PBEsol run on MgTaN2 (P4/mmm), (110) surface, 8.7 Å film finished: surface energy σ = 1.38 J/m^2
revPBE+D3(BJ) run on zincblende aluminum arsenide (F-43m, no. 216), neutral Al_As center, 32-atom cell, As-rich (remark: doubtful: it includes the strain energy of another functional's geometry) finished: defect formation energy = 4.61 eV
PBE run on RuIr (P-6m2), (11-20) surface, 5.5 Å film finished: surface energy σ = 3.25 J/m^2
PBE run on FeCoPd2(110) surface (Pmmm, no. 47), 8.8 Å film finished: average nearest-neighbour interatomic distance = 2.542 Å, film thickness (nucleus to nucleus) = 6.636 Å, shortest nearest-neighbor distance = 2.420 Å
LDA run on Mg3ZnO4(11-20) surface (P3m1, no. 156), 4.8 Å film finished: ionization potential = 5.61 eV
r2SCAN run on In4Se3S (Pm-3m, no. 221) finished: density of electronic states g(E) within roughly 0.4 eV on either side of the Fermi level = 0.434 states/eV per atom
LDA run on 4H-NbSe2 (P-6m2), sheet, 1 layer finished: calculated energy band gap = 0.00 eV; vs observed: bulk NbSe2 (P-6m2): band gap = 0 eV (a metal, no gap)
PBE run on WN2 (tungsten dinitride) (P63/mmc, no. 194), (11-20) surface, 4.4 Å film finished: work function Φ = 3.85 eV
PBE run on TaNbSb2(100) surface (Imm2, no. 44), 5.5 Å film (remark: doubtful: it includes the strain energy of another functional's geometry) finished: surface energy σ = 1.52 J/m^2
optB88-vdW run on CoAl6(100) surface (I4/mmm, no. 139), 4.2 Å film finished: density of electronic states g(E) within roughly 0.2 eV on either side of the Fermi level = 0.681 states/eV per atom
HSE06 run on CdZnSSe(11-20) surface (P3m1, no. 156), 8.2 Å film finished: ionization potential = 6.49 eV
revPBE run on Hf5ZrN6 (C2/m, no. 12), Se_N center (next to 5 Hf and 1 Zr), 8.33% Se finished: density of electronic states g(E) within roughly 0.4 eV on either side of the Fermi level = 0.296 states/eV per atom
PBE run on AlB2P3 (Cmc21, no. 36), Ge_Al center, 1 in 12 finished: ΔE_sub = 1.59 eV
PBEsol run on Pt6NiPdSi8 (Cm, no. 8) finished: volumetric mass density = 11.18 g cm⁻³, average nearest-neighbour interatomic distance = 2.395 Å, unit-cell parameter a = 11.01 Å, b = 7.122 Å, lattice parameter c = 8.071 Å, β (conventional cell) = 132.9 °
r2SCAN run on Mg2SSe (P4/mmm) finished: volume per atom = 19.0 Å³ per atom
LDA run on Co2C (dicobalt carbide) (Pnnm, no. 58) finished: unit-cell parameter a = 4.255 Å, b = 4.287 Å, lattice parameter c = 2.828 Å; vs observed: a = 4.447, b = 4.371, c = 2.897 Å (X-ray powder diffraction, on the paper's own axes)
r2SCAN run on SnGe7Si2 (Cm, no. 8) finished: density of electronic states g(E) within roughly 0.4 eV on either side of the Fermi level = 0.034 states/eV per atom
r2SCAN run on Ir2SbAsS2(001) surface (P21, no. 4), 17.7 Å film finished: electron affinity (EA) = 4.51 eV
PBE+D3(BJ) run on Bi2Te2S (R3m), sheet, 2 layers (remark: doubtful) finished: electron affinity (EA) = 4.11 eV
PW91 run on hcp ruthenium(10-10) surface (P63/mmc, no. 194), 9.4 Å film finished: density of electronic states g(E) within roughly 0.2 eV on either side of the Fermi level = 1.300 states/eV per atom
PBE run on PdBiSb(001) surface (P-1, no. 2), 12.6 Å film finished: surface energy σ = 0.32 J/m^2
LDA (VWN) run on fct iron platinum(110) surface, 5.7 Å film finished: magnetic moment = 1.74 μB per atom
LDA run on As2Se3 (arsenic triselenide) (P21/c, no. 14) finished: calculated energy band gap = 0.82 eV; vs observed: band gap = 1.8 eV
r²SCAN+D3(BJ) run on SbBr3 (antimony tribromide) (R-3, no. 148), Pb_Sb center, 1 in 8 finished: unit-cell parameter a = 7.066 Å, lattice parameter c = 19.04 Å, ⟨d_NN⟩ (dopant site, 6-fold coordination) = 3.018 Å, lattice volume change on a per-atom basis = -3.523 %
PBEsol+D3(BJ) run on Ga2AlAsSb2 (Imm2), (100) surface, 8.6 Å film finished: electron affinity (EA) = 4.22 eV
PBE run on Al5PAs3Sb (R3m) finished: direction-averaged hole mass m_h (harmonic mean) = 0.289 m₀
HSE06@PBE run on Mo2S3Se (P21/m, no. 11) finished: calculated energy band gap = 1.29 eV; vs observed: Mo2S3Se (alloy, P63/mmc): optical gap = 1.79 eV (1 layer, photoluminescence)
PBEsol run on FeB (iron monoboride) (Pnma, no. 62), (001) surface, 5.9 Å film finished: work function Φ = 4.83 eV; vs observed: FeB (Pnma): work function = 3.6 eV
PBE run on InGa3Al2As6 (P3m1, no. 156), neutral V_As center (site 4 of 6), 36-atom cell, from the pure elements (remark: doubtful) finished: defect formation energy = 3.03 eV
PBE run on PbSn2SSe2(10-10) surface (P-3m1, no. 164), 10.9 Å film finished: electron affinity (EA) = 4.21 eV
HSE06 run on NaCrSe2, film with its surfaces parallel to the (11-20) planes, about 8 Å thick (on the ordered crystal's own axes), with Ag for the outermost Na finished: largest atomic spin magnetic moment = 3.281 μ_B
MS2 run on LaB2O4Cl (P-1, no. 2) finished: calculated largest energy gap near the Fermi level = 5.280 eV, calculated electronic gap between occupied and empty levels = 5.280 eV